Simulation summary

Ti6CN5 (No. 10), +2.25% shear strain between [010] and [100] | GFN1-xTB (tight binding) | energy relative to the unstrained cell: 1.643 meV/atom | shear stress: 2.482 GPa
CuRhO2 (No. 166), at 6 GPa | PBEsol | density of states within about 0.2 eV of the Fermi level: 0.941 states/eV per atom
GaS (No. 186), on the lattice of GaSe | LDA | computed band gap: 0.55 eV; vs experimental value: unstrained GaS (beta polytype, hexagonal, P63/mmc): band gap 2.53 eV (300 K, photomodulated reflectance)
CuPt-ordered In0.5Al0.5P (No. 160) | GLLB-SC | mean electron effective mass: 0.34 m_e